Calculated properties

PtS₂Cl₆ [P-1], pressure: 8 GPa
functional: r2SCAN+D3(BJ)
a-axis length: 4.675 Å
cell parameter along the b axis: 5.433 Å
length of lattice vector c: 7.458 Å
crystal density: 4.403 g/cm³
average nearest-neighbor distance: 2.100 Å
shortest Pt nearest-neighbour distance: 2.235 Å
observed: PtS2Cl6 (P-1): a = 4.339, b = 6.821, c = 8.174 Å (on the paper's own axes)

NaSnBr3 [Cmc21]
functional: r2SCAN+rVV10
a-axis length: 4.258 Å
cell parameter along the b axis: 20.44 Å
length of lattice vector c: 7.258 Å
crystal density: 4.011 g/cm³
average nearest-neighbor distance: 2.852 Å
shortest Sn nearest-neighbour distance: 2.711 Å

A-type La₂O₃, +3% strain applied along the [11-20] axis
functional: r2SCAN meta-GGA
a-axis length: 3.916 Å
length of lattice vector c: 6.088 Å
crystal density: 6.544 g/cm³
average nearest-neighbor distance: 2.424 Å
shortest La nearest-neighbour distance: 2.376 Å
longest La–X distance (X = first-shell neighbor): 2.794 Å
observed: unstrained La2O3 (P-3m1): a = 3.93, c = 6.12 Å (powder X-ray diffraction), density 6.51 g/cm³ (approximate)

InGa₅AlAs₇ [R3m]
functional: r2SCAN meta-GGA
a-axis length: 4.052 Å
length of lattice vector c: 69.58 Å
crystal density: 5.110 g/cm³
average nearest-neighbor distance: 2.462 Å

AgCuSn [I4/mmm]
functional: DFT (PBEsol)
a-axis length: 4.123 Å
length of lattice vector c: 12.59 Å
crystal density: 9.002 g/cm³
average nearest-neighbor distance: 2.690 Å

BaZrAu₂Ga₂ [Amm2]
functional: r2SCAN meta-GGA
a-axis length: 7.887 Å
cell parameter along the b axis: 4.495 Å
length of lattice vector c: 7.802 Å
crystal density: 9.149 g/cm³
average nearest-neighbor distance: 2.817 Å
average distance from Zr to its 12 nearest neighbors: 2.977 Å

Mg₂Al₂Se₅ [P-3m1]
functional: HSE06+D3
a-axis length: 3.861 Å
length of lattice vector c: 16.14 Å
crystal density: 3.964 g/cm³
average nearest-neighbor distance: 2.451 Å
observed: a = 3.88 Å

TaVCu₆Zn₄ [I4/mmm], pressure: 10 GPa
functional: r2SCAN meta-GGA
a-axis length: 3.681 Å
length of lattice vector c: 21.42 Å
crystal density: 10.01 g/cm³
average nearest-neighbor distance: 2.531 Å
shortest Cu nearest-neighbour distance: 2.516 Å
longest Cu–X distance (X = first-shell neighbor): 2.658 Å

CuScO₂ [C2/m]
functional: r2SCAN meta-GGA
a-axis length: 5.584 Å
cell parameter along the b axis: 3.224 Å
length of lattice vector c: 5.996 Å
crystal density: 4.547 g/cm³
average nearest-neighbor distance: 1.902 Å
average distance from Sc to its 6 nearest neighbors: 2.123 Å

ZrSnO₄ [Cmmm]
functional: HSE06 hybrid DFT
a-axis length: 6.784 Å
cell parameter along the b axis: 6.850 Å
length of lattice vector c: 3.208 Å
crystal density: 6.102 g/cm³
average nearest-neighbor distance: 2.070 Å
shortest Zr nearest-neighbour distance: 2.084 Å

Ba3Lu4O9 [R3]
functional: r2SCAN meta-GGA
a-axis length: 5.999 Å
length of lattice vector c: 24.87 Å
crystal density: 8.072 g/cm³
average nearest-neighbor distance: 2.270 Å
average distance from Ba to its 3 nearest neighbors: 2.720 Å
observed: a = 6.03, c = 24.753 Å (diffraction)

FeCoSi2 [P4/mmm]
functional: r2SCAN meta-GGA
a-axis length: 3.888 Å
length of lattice vector c: 2.732 Å
crystal density: 6.876 g/cm³
average nearest-neighbor distance: 2.376 Å

HfNbMoN3 [P312]
functional: r2SCAN meta-GGA
a-axis length: 5.103 Å
length of lattice vector c: 5.791 Å
crystal density: 10.41 g/cm³
average nearest-neighbor distance: 2.230 Å

Nb₄CN₃ [Pm]
functional: r2SCAN meta-GGA
a-axis length: 5.350 Å
cell parameter along the b axis: 3.088 Å
length of lattice vector c: 6.050 Å
crystal density: 7.391 g/cm³
average nearest-neighbor distance: 2.054 Å
angle between the a and c axes of the conventional cell: 106.9 deg

Ti₃MoSi₂ [Cmmm]
functional: r2SCAN meta-GGA
a-axis length: 4.132 Å
cell parameter along the b axis: 12.41 Å
length of lattice vector c: 3.486 Å
crystal density: 5.493 g/cm³
average nearest-neighbor distance: 2.650 Å

CsVOBrCl3 [P1]
functional: r2SCAN meta-GGA
a-axis length: 5.426 Å
cell parameter along the b axis: 6.295 Å
length of lattice vector c: 7.040 Å
crystal density: 3.148 g/cm³
average nearest-neighbor distance: 2.272 Å
shortest Cl nearest-neighbour distance: 2.252 Å

Ba2RhTaO6 [Fm-3m]
functional: r2SCAN meta-GGA
a-axis length: 8.108 Å
crystal density: 8.155 g/cm³
average nearest-neighbor distance: 2.174 Å

VZrCN [R3m]
functional: r2SCAN meta-GGA
a-axis length: 3.117 Å
length of lattice vector c: 15.16 Å
crystal density: 6.568 g/cm³
average nearest-neighbor distance: 2.161 Å

Ag2Zn [I4/mmm], +1.2% biaxial strain in the (100) plane
functional: r2SCAN meta-GGA
a-axis length: 2.876 Å
length of lattice vector c: 11.78 Å
crystal density: 9.584 g/cm³
average nearest-neighbor distance: 2.746 Å
shortest Zn nearest-neighbour distance: 2.746 Å
longest Zn–X distance (X = first-shell neighbor): 2.876 Å

ordered Mg₀.₅Zn₀.₅Se [P-4m2]
functional: r2SCAN meta-GGA
a-axis length: 4.094 Å
length of lattice vector c: 5.827 Å
crystal density: 4.209 g/cm³
average nearest-neighbor distance: 2.493 Å
closest interatomic contact involving zinc: 2.472 Å

ZrTi₂O₆ [Cm], pressure: 10 GPa
functional: r2SCAN meta-GGA
a-axis length: 9.679 Å
cell parameter along the b axis: 3.596 Å
length of lattice vector c: 6.521 Å
crystal density: 4.755 g/cm³
average nearest-neighbor distance: 1.865 Å
shortest Zr nearest-neighbour distance: 2.034 Å
observed: ZrTi2O6 (srilankite, Pbcn) at ambient pressure: density 4.77 g/cm³

BeZn₂STe₂ [P6₃mc], (11-20) biaxial strain, ε = -1.5%
functional: HSE06 hybrid DFT
a-axis length: 4.019 Å
length of lattice vector c: 19.69 Å
crystal density: 5.083 g/cm³
average nearest-neighbor distance: 2.358 Å
shortest Te nearest-neighbour distance: 2.461 Å
longest Te–X distance (X = first-shell neighbor): 2.621 Å

A15 Mo₃Ir, pressure: 7.5 GPa
functional: r2SCAN meta-GGA
a-axis length: 4.927 Å
crystal density: 13.33 g/cm³
average nearest-neighbor distance: 2.536 Å
shortest Ir nearest-neighbour distance: 2.754 Å
longest Ir–X distance (X = first-shell neighbor): 2.754 Å
volume strain εV: -2.355 %
observed: Mo3Ir (A15, Pm-3n) at ambient pressure: a = 4.968 Å

NiAs-type ScTe [P63/mmc]
functional: r2SCAN meta-GGA
a-axis length: 4.137 Å
length of lattice vector c: 6.923 Å
crystal density: 5.585 g/cm³
average nearest-neighbor distance: 2.950 Å
shortest Sc nearest-neighbour distance: 2.950 Å
longest Sc–X distance (X = first-shell neighbor): 2.950 Å
observed: a = 4.12, c = 6.748 Å (NiAs type), density 5.65 g/cm³ (hexagonal, 298 K)

TiGeO₄ [I-4m2], (001) biaxial strain, ε = +1%
functional: r2SCAN meta-GGA
a-axis length: 3.745 Å
length of lattice vector c: 9.521 Å
crystal density: 4.587 g/cm³
average nearest-neighbor distance: 1.900 Å
shortest Ti nearest-neighbour distance: 1.939 Å
longest Ti–X distance (X = first-shell neighbor): 1.998 Å

LaSc₅O₉ [Cm], -2.4% strain applied along the [010] axis
functional: r2SCAN meta-GGA
a-axis length: 13.92 Å
cell parameter along the b axis: 3.184 Å
length of lattice vector c: 8.203 Å
crystal density: 4.727 g/cm³
average nearest-neighbor distance: 2.093 Å
shortest La nearest-neighbour distance: 2.273 Å

orthorhombic Cu₂GeSe₃, (010) biaxial strain, ε = +0.5%
functional: r2SCAN meta-GGA
a-axis length: 4.007 Å
cell parameter along the b axis: 11.68 Å
length of lattice vector c: 5.565 Å
crystal density: 5.567 g/cm³
average nearest-neighbor distance: 2.390 Å
shortest Se nearest-neighbour distance: 2.378 Å
observed: Cu2GeSe3 (Imm2): a = 5.589, c = 5.485 Å (298 K, on the paper's own axes); unstrained Cu2GeSe3 (Imm2): density 5.57 g/cm³

Sn₂Te₃ [C2/m]
functional: rVV10
a-axis length: 7.527 Å
cell parameter along the b axis: 4.358 Å
length of lattice vector c: 10.19 Å
crystal density: 6.161 g/cm³
average nearest-neighbor distance: 3.071 Å
average distance from Te to its 3 nearest neighbors: 3.098 Å

InAl2AsSb2 [Cm]
functional: r2SCAN meta-GGA
remark: doubtful: a label or description may not fit the structure that was computed
a-axis length: 7.508 Å
cell parameter along the b axis: 4.338 Å

InGa₆P₇ [R3m]
functional: r2SCAN meta-GGA
a-axis length: 3.898 Å
length of lattice vector c: 67.05 Å
crystal density: 4.235 g/cm³
average nearest-neighbor distance: 2.369 Å

half-Heusler ScPdSb [F-43m]
functional: r2SCAN meta-GGA
a-axis length: 6.348 Å
crystal density: 7.092 g/cm³
average nearest-neighbor distance: 2.749 Å

RuNi₂Ge₃ [P4/mmm]
functional: r2SCAN meta-GGA
a-axis length: 3.014 Å
length of lattice vector c: 8.581 Å
crystal density: 9.297 g/cm³
average nearest-neighbor distance: 2.547 Å
average distance from Ge to its 14 nearest neighbors: 2.736 Å